Simulation summary

rhombohedral Ga2InScN4 (R-3m), +1.2% (0001) biaxial strain; DFT (PBEsol); strain-induced change in total energy 4.384 meV atom⁻¹; ⟨σ∥⟩ (tension positive) 5.521 GPa
rhombohedral ZnSiN2 (R-3m), +1.5% axial strain in the [0001] direction; DFT (PBEsol); V/N 8.6 Å^3/atom
monoclinic Ga2In2AsP2Sb (P2), +2% (100) biaxial strain; HISS; V/N 25.7 Å^3/atom
Mg3Ag2In (P4/mmm); HSE06 hybrid DFT (remark: doubtful: it relaxed to a cell whose proportions differ from the given one's by over 8%); K0 55 GPa
B19 IrMo (Pmma), -1% (001) biaxial strain; vdW-DF2 (remark: without LO-TO splitting); maximum zone-center phonon frequency (no LO-TO splitting) 198 cm^-1
tetragonal Al3Ga2Zr (P-4m2); HSE06 hybrid DFT; electronic density of states near the Fermi level (within about 0.2 eV) 0.263 states/eV per atom
tetragonal Au4HfSc (P4/mmm); PET-MAD-S 1.6 (machine-learned potential); lowest optical-branch frequency at the BZ center (negative for an imaginary mode) 54.96 cm^-1
tetragonal Ni2ReTi3 (P4/mmm), +1.5% axial strain in the [100] direction; HSE06 hybrid DFT; electronic density of states near the Fermi level (within about 0.2 eV) 0.699 states/eV per atom; strain-induced change in total energy 2.337 meV atom⁻¹; uniaxial stress (+ tensile, − compressive) 3.684 GPa
stannite-type SnZnCu2Se4; r2SCAN meta-GGA (remark: doubtful); lattice thermal conductivity at 300 K, averaged over x, y and z 6.907 W m-1 K-1; lattice thermal conductivity perpendicular to the c axis at 300 K 7.092 W m-1 K-1; lattice thermal conductivity κL along c at 300 K 6.536 W m-1 K-1; average lattice thermal conductivity of the isotopically pure crystal at 300 K 6.984 W m-1 K-1; vs lab value: thermal conductivity = 3.2 W/(m K) (stannite, 298 K)
AuCaSb (F-43m); r2SCAN-L; V/N 26.1 Å^3/atom; vs lab value: AuCaSb (P63/mmc): volume = 23.85 Å³/atom (diffraction)
orthorhombic TiMg2O4 (Imma); rigid-ion Morse (force field); lowest optical-branch frequency at the BZ center (negative for an imaginary mode) 166.3 cm^-1
SbAlNP (P2221); r2SCAN meta-GGA; electronic density of states near the Fermi level (within about 0.2 eV) 0.124 states/eV per atom
tetragonal SiTe2 (I-42d), -1.6% axial strain in the [001] direction; TASK; calculated minimum direct band gap 2.393 eV
PdAuZn (I4mm), +2.25% biaxial strain in the (001) plane; MS-PBEl; V/N 15.0 Å^3/atom
monoclinic GaIn2Cu3O6 (C2/m); r2SCAN meta-GGA (remark: doubtful); lattice thermal conductivity at 300 K, averaged over x, y and z 19.68 W m-1 K-1; average lattice thermal conductivity of the isotopically pure crystal at 300 K 19.92 W m-1 K-1
orthorhombic Ga4NP2As (Pmm2); TM; ΔHf -0.24 eV atom⁻¹
tetragonal GaN (P4_2/mnm); r2SCAN meta-GGA; Debye temperature from elastic constants 568.4 K; vs lab value: GaN (P63mc): Debye temperature = 600 K (298 K)
orthorhombic ZnCdSSe (Pmm2), +2.4% (001) biaxial strain; r2SCAN meta-GGA; lattice parameter a 4.126 angstrom; length of lattice vector b 4.177 angstrom; unit-cell parameter c 5.648 angstrom; density 4.928 g cm⁻³; ⟨dNN⟩ 2.452 angstrom; shortest Se–neighbor distance in the first coordination shell 2.474 angstrom
trigonal AlGa4BAs6 (P3m1); WC (remark: doubtful: the gap is so narrow that the bands may be crossed or inverted); calculated band gap 0.05 eV
WSi3O8 (Immm); r2SCAN meta-GGA; lowest optical-branch frequency at the BZ center (negative for an imaginary mode) 217.3 cm^-1
tetragonal Zn2AgAu3 (P4/mmm); r2SCAN meta-GGA; density 14.15 g cm⁻³; ⟨dNN⟩ 2.733 angstrom; lattice parameter a 3.045 angstrom; unit-cell parameter c 10.50 angstrom; average nearest-neighbor distance at the 12-coordinate Zn site 2.822 angstrom
monoclinic SnSi4Ge2C (Pm); HSE06 hybrid DFT; ΔHf 0.30 eV atom⁻¹
trigonal AlIn5N3P3 (P3m1), +1.8% [0001]/[1-100] shear strain; WC; electronic density of states near the Fermi level (within about 0.4 eV) 0.068 states/eV per atom; strain-induced change in total energy 0.573 meV atom⁻¹; shear stress component 0.520 GPa
BaCaBi2O4I2 (Amm2), +1% biaxial strain in the (001) plane; r2SCAN meta-GGA; lowest optical-branch frequency at the BZ center (negative for an imaginary mode) 43.67 cm^-1; direction-averaged optical dielectric constant 4.543; mean long-wavelength refractive index 2.131
tetragonal Pt2YB2C (I4/mmm); PET-OMat-S (machine-learned potential) (remark: without LO-TO splitting); maximum zone-center phonon frequency (no LO-TO splitting) 1333 cm^-1
tetragonal ZnRb2H4 (I4/mmm); PET-MAD-S 1.6 (machine-learned potential); K0 20 GPa
thortveitite (Sc2Si2O7) (C2/m), +0.5% axial strain in the [001] direction; r2SCAN meta-GGA; lattice parameter a 6.506 angstrom; length of lattice vector b 8.482 angstrom; unit-cell parameter c 4.712 angstrom; density 3.381 g cm⁻³; ⟨dNN⟩ 1.709 angstrom; shortest Si–neighbor distance in the first coordination shell 1.611 angstrom; vs lab value: Sc2Si2O7 (C2/m): a = 6.503, b = 8.498, c = 4.682 Å (structure refinement, on the paper's own axes); unstrained Sc2Si2O7 (C2/m): density = 3.39 g/cm³
anatase HfO2, +2% axial strain in the [001] direction; r2SCAN meta-GGA; calculated band gap 5.15 eV; vs lab value: unstrained HfO2 (phase not stated): band gap = 5.78 eV
Zr2Si3 (Fdd2); r2SCAN meta-GGA; electrical resistivity at 300 K 79.6 μΩ·cm
monoclinic Mg2Ge2PBi3 (C2), +2.25% [001]/[010] shear strain; r2SCAN meta-GGA; lowest optical-branch frequency at the BZ center (negative for an imaginary mode) 29.84 cm^-1
Sc6GaN7 (Immm); r2SCAN meta-GGA; ΔHf -1.88 eV atom⁻¹
monoclinic Ba5Te3SSe (Cm), +1.8% [001]/[010] shear strain; HSE06 hybrid DFT; lowest optical-branch frequency at the BZ center (negative for an imaginary mode) 44.88 cm^-1